First-principles data

* chromium(III) fluoride (CrF₃) [R-3c]: optB88-vdW calculated smallest direct gap 1.90 eV
* defect chalcopyrite ZnGa2S4 [I-4]: HSE06+D3 calculated smallest direct gap 3.69 eV
* B1 lutetium nitride, using the r²SCAN-relaxed structure: CAM-B3LYP calculated smallest direct gap 4.35 eV; vs experiment: smallest direct gap 1.55 eV (optical absorption edge)
* alpha-magnesium antimonide: PBE0 calculated smallest direct gap 2.35 eV
* antiferroelectric orthorhombic sodium niobate [Pbcm], using the r²SCAN-relaxed structure: G0W0@HSE06 calculated smallest direct gap 4.56 eV; vs experiment: smallest direct gap 4.45 eV (295 K, spectroscopic ellipsometry)
* MnGeAs2 [I-42d], on the r2SCAN structure: G0W0@r2SCAN calculated smallest direct gap 1.85 eV
* Tl2Te [C2/c]: rev-vdW-DF2 calculated smallest direct gap 0.59 eV
* rhombohedral cesium germanium chloride [R3m]: r2SCAN calculated smallest direct gap 2.47 eV